{"formula": "CdSnSb2", "sg": "R3m", "case": "(11-20) surface, 7.1 Å film", "xc": "PBE", "DOS within ~0.2 eV of E_F [states/eV per atom]": 0.546}
{"formula": "monoclinic TiSc2SiO7(010) slab", "sg": "Cm", "case": "13.0 Å slab", "xc": "PBE", "E_vac − E_VBM [eV]": 6.24}
{"formula": "WSSe", "case": "Br dopant on a S site (Br_S) in a sheet, site fraction 1/12", "xc": "revTPSS", "remark": "doubtful: it includes the strain energy of another functional's geometry", "substitution energy [eV]": 1.98}
{"formula": "In", "sg": "I4/mmm", "case": "(001) surface, 13.6 Å film", "xc": "PBE+D3(BJ)+SOC", "DOS within ~0.2 eV of E_F [states/eV per atom]": 0.424}
{"formula": "Rh(111) slab", "case": "8.7 Å slab", "xc": "MACE-MPA-0 (machine-learned potential)", "surface energy per unit area [J/m²]": 1.96}
{"formula": "NbW2CN2", "sg": "P-6m2", "case": "(11-20) surface, 8.7 Å film", "xc": "LDA", "DOS within ~0.2 eV of E_F [states/eV per atom]": 0.368}
{"formula": "monoclinic GaScAl2N4", "sg": "Cm", "xc": "MACE-MPA-0 (machine-learned potential)", "incompressibility [GPa]": 218}
{"formula": "tetragonal SnCuO2", "sg": "P4mm", "case": "free-standing 2D crystal, N = 3 layers", "xc": "LDA", "remark": "doubtful", "cleaving energy [J/m²]": 0.50}
{"formula": "orthorhombic RuCo(001) slab", "sg": "Cmcm", "case": "11.7 Å slab", "xc": "optB86b-vdW", "DOS within ~0.2 eV of E_F [states/eV per atom]": 1.482, "spin polarization ratio near the Fermi energy [%]": -1.86, "maximum spin magnetic moment on a single atom [μ_B]": 1.198}
{"formula": "wurtzite AlAs", "sg": "P63mc", "case": "(11-20) surface, 12.0 Å film", "xc": "PBE", "E_vac − E_CBM [eV]": 3.69, "lab value": "AlAs (F-43m): electron affinity = 3.5 eV (approximate value)"}
{"formula": "rhombohedral InScO3", "sg": "R-3", "xc": "RPBE", "hole eff. mass (directional harmonic avg.) [m_0]": 1.826}
{"formula": "trigonal GaInNAs", "sg": "P3m1", "case": "neutral O interstitial (O_i), pure-element reservoirs, 36-atom supercell", "xc": "LDA", "remark": "doubtful: it includes the strain energy of another functional's geometry", "formation energy E_f [eV]": -1.08}
{"formula": "monoclinic Ga3AsSb2", "sg": "Cm", "xc": "PBEsol", "a-axis lattice constant [Å]": 7.302, "b [Å]": 12.66, "lattice constant c [Å]": 4.214}
{"formula": "orthorhombic AlGa2AsSb2(100) slab", "sg": "Imm2", "case": "8.5 Å slab", "xc": "LAK", "E_vac − E_CBM [eV]": 3.95}
{"formula": "Ag2BiO3", "sg": "Pc", "case": "neutral Bi vacancy (site 2 of 2), 24-atom cell", "xc": "HSE06", "calculated largest gap near E_F [eV]": 1.518, "calculated occupied-unoccupied gap [eV]": 0.227, "net spin magnetic moment per cell [μ_B]": 1, "maximum spin magnetic moment on a single atom [μ_B]": 0.237, "lab value": "Ag2BiO3 (Pnn2): optical gap = 1.25 eV (roughly, at an unstated temperature, by spectroscopic ellipsometry, on a polycrystal)"}
{"formula": "cubic Hg4Te3S", "sg": "P-43m", "case": "Cl dopant on a Te site (Cl_Te), site fraction 1/12", "xc": "PBEsol", "a-axis lattice constant [Å]": 6.362, "⟨d⟩ from the doped site to its 4 NNs [Å]": 2.929, "atomic volume change ΔΩ/Ω_0 [%]": -0.051}
{"formula": "FeI2", "sg": "P-3m1", "xc": "r2SCAN", "remark": "not the ground state", "DOS within ~0.2 eV of E_F [states/eV per atom]": 0.891, "⟨v_F⟩ [10⁵ m/s]": 1.401, "spin polarization ratio near the Fermi energy [%]": -100, "maximum spin magnetic moment on a single atom [μ_B]": 3.505, "lab value": "ordered moment = 3.7 μB (CdI2 type, for Fe)"}
{"formula": "trigonal TiZrHfN3", "sg": "P3m1", "case": "neutral vacancy on the Ti sublattice (V_Ti), pure-element reservoirs, 24-atom supercell", "xc": "PBE", "remark": "doubtful: it includes the strain energy of another functional's geometry", "formation energy E_f [eV]": 3.07}
{"formula": "Y2AlSnGe2", "sg": "C2/m", "case": "(100) surface, 15.6 Å film", "xc": "PBE", "DOS within ~0.2 eV of E_F [states/eV per atom]": 0.460}
{"formula": "trigonal In3Ni2(0001) slab", "sg": "P-3m1", "case": "5.4 Å slab", "xc": "PBE", "average nearest-neighbor distance ⟨d_NN⟩ [Å]": 2.699, "film thickness measured between the outermost atomic centers [Å]": 3.793, "shortest nearest-neighbor distance [Å]": 2.687}
{"formula": "Bi5Si3", "sg": "Pm-3m", "xc": "RPBE", "remark": "doubtful: it includes the strain energy of another functional's geometry", "formation energy from the elements [eV per atom]": 0.46}
{"formula": "orthorhombic Mn2Mg2N", "sg": "Cmmm", "case": "Cu dopant on a Mn site (Cu_Mn) (12-fold site), site fraction 1/12", "xc": "PET-OMat-S (machine-learned potential)", "substitution energy [eV]": -1.12}
{"formula": "Hf2ZrS6", "case": "sheet", "xc": "LDA", "E_vac − E_VBM [eV]": 6.58}
{"formula": "tetragonal SnGeTe2(110) slab", "sg": "P4/mmm", "case": "12.2 Å slab", "xc": "PBEsol", "E_vac − E_CBM [eV]": 3.85}